DFT results

Experimentally, unstrained HfSe2 (1T, P-3m1) has a smallest direct gap of 2.02 eV (reflectivity). When 1T-HfSe2 [P-3m1] (+1% biaxial strain in the (0001) plane) is calculated with HSE06@PBE, the theoretical smallest direct gap is 2.234 eV.

Experiment gives unstrained BaTiO3 (tetragonal, P4mm) a smallest direct gap of 3.05 eV (single crystal, 298 K, from k^2 extrapolation, optical absorption edge). When rhombohedral barium titanate [R3m] (uniaxial strain ∥ [0001]: -1.5%, transverse dimensions constant) is calculated with GW (G0W0 from PBE), the theoretical smallest direct gap is 4.529 eV.

When trigonal Lu2Ge2O5 [P-3m1] (external pressure of 6 GPa) is calculated with HSE06@PBE, the theoretical smallest direct gap is 1.744 eV.

When monoclinic Y2AlN3 [C2/m] is calculated with PBEsol, the theoretical smallest direct gap is 0.534 eV.

In experiments on GaP (P63mc), the band gap is 2.19 eV (nanostructure, film, 10 K, photoluminescence excitation). When wurtzite gallium phosphide (-1.5% biaxial strain parallel to (0001)) is calculated with HSE06@PBE, the theoretical smallest direct gap is 2.421 eV.

When unstrained NaNO2 (Imm2) is measured, the optical gap is 3.22 eV (77 K, optical absorption onset). When orthorhombic sodium nitrite [Imm2] (+0.8% strain applied along the [010] axis) is calculated with HSE06@PBE, the theoretical smallest direct gap is 4.608 eV.

When orthorhombic Zr3N2O3 [Cmc2_1] (+2.25% biaxial strain parallel to (001)) is calculated with HSE06@PBE, the theoretical smallest direct gap is 4.238 eV.

We ran PBEsol on monoclinic Ga2ScBN4 [Pm] and found that its theoretical smallest direct gap is 2.520 eV.

When monoclinic Ca2Mg4SbBi3 [Cm] (keeping the Ca2Mg4AsBi3 lattice) is calculated with HSE06@PBE, the theoretical smallest direct gap is 1.506 eV.

We ran HSE06@PBE on Al3In2As3Sb2 [Cm] and found that its theoretical smallest direct gap is 1.292 eV.

In experiments on unstrained PbFCl (P4/nmm), the band gap is 5.2 eV (single crystal, reflection spectroscopy). We ran HSE06 on matlockite (PbFCl) [P4/nmm] (-2.25% biaxial strain in the (001) plane) and found that its theoretical smallest direct gap is 4.652 eV.

We ran TPSS on BiSbS3 [C2/m] and found that its theoretical smallest direct gap is 0.642 eV.

In the lab, Al0.5Ga1.5O3 (alloy, monoclinic beta, C2/m) shows a band gap of 5.15 eV (film, XPS energy loss onset). We ran HSE06@PBE on rhombohedral AlGa3O6 [R3] and found that its theoretical smallest direct gap is 5.227 eV.

When trigonal PbMgSe2 [P3m1] (keeping the PbCdSe2 lattice) is calculated with rSCAN, the theoretical smallest direct gap is 2.055 eV.

When HfZrSSe3 [P3m1] (-0.75% biaxial strain in the (0001) plane) is calculated with HSE06, the theoretical smallest direct gap is 1.661 eV.

We ran PBEsol on trigonal Sc2GaAlN4 [P3m1] and found that its theoretical smallest direct gap is 2.822 eV.

When a sheet of GeYSbTe4 is calculated with PBEsol, the theoretical smallest direct gap is 0.734 eV.

When rhombohedral Cu4SnAs10 [R3m] is calculated with HSE06, the theoretical smallest direct gap is 0.986 eV.

We ran HSE06@PBE on Zn2GaAl3O8 [Cm] (-3% uniaxial strain along [001]) and found that its theoretical smallest direct gap is 4.024 eV.

When tetragonal barium tetrafluorostannate (+3% strain applied along the [110] axis) is calculated with HSE06@PBE, the theoretical smallest direct gap is 4.231 eV.

Measurements on GaAs (F-43m) find a band gap of 1.43 eV (zincblende). When zinc-blende GaAs [F-43m] is calculated with GW (G0W0 from PBE), the theoretical smallest direct gap is 0.987 eV.

We ran PBE0@PBE on bulk Janus 3R-MoSSe and found that its theoretical smallest direct gap is 2.878 eV.

We ran PBEsol on tetragonal ScSi2NbO8 [I-4m2] and found that its theoretical smallest direct gap is 3.163 eV.

In the lab, Al0.5In0.5N (alloy, wurtzite, P63mc) shows an optical gap of 2.56 eV (film, sputtered on sapphire, degenerate n-type 10^20-10^21 cm-3, Burstein-Moss shifted). When trigonal InAlN2 [P3m1] is calculated with PBEsol, the theoretical smallest direct gap is 0.285 eV.